Simulation summary

We ran r²SCAN50 on Ba2Ag5LaSe5S (space group Cm, monoclinic) (+0.5% biaxial strain parallel to (010)) and found that its calculated energy gap is 4.4 eV.
When HfPt2Ga (space group P63/mmc, hexagonal) (+1.5% biaxial strain parallel to (11-20)) is calculated with GGA-PBEsol, the calculated energy gap is 0.0 eV.
When MgGa2Se2Te2 (space group C2, monoclinic) is calculated with RS-DDH, the calculated energy gap is 2.4 eV.
We ran r²SCAN on SrMg2Ti2O7 (space group Imm2, orthorhombic) (uniaxial strain ∥ [100]: -2%) and found that its calculated energy gap is 2.7 eV.
When Mg3Te2S (space group Cc, monoclinic) is calculated with rSCAN, the calculated energy gap is 2.9 eV.
We ran HSE on CdAsP (space group P3m1, trigonal) and found that its calculated energy gap is 0.0 eV.
We ran GGA-PBEsol on Cd3ZnSe3Te (space group Pm, monoclinic) (-2.4% biaxial strain parallel to (010)) and found that its calculated energy gap is 0.7 eV.
When rock-salt PbSe (space group Fm-3m) is calculated with MN12-SX, the calculated energy gap is 1.1 eV. Experiment gives PbSe (Fm-3m) a band gap of 0.27 eV (powder, diffuse reflectance).
We ran HSE on Au2Sn (space group P4/nmm, tetragonal) and found that its calculated energy gap is 0.0 eV.
When cubic BAs (uniaxial strain ∥ [001]: -1.5%) is calculated with HSE, the calculated energy gap is 1.5 eV. In the lab, unstrained BAs (cubic, F-43m) shows a band gap of 1.81 eV.
We ran r²SCAN+rVV10 on Ta5Cr (space group C2/m, monoclinic) and found that its calculated energy gap is 0.0 eV.
We ran HSE on ScGaN2 (space group P2/m) (-2.4% biaxial strain in the (100) plane) and found that its calculated energy gap is 2.5 eV.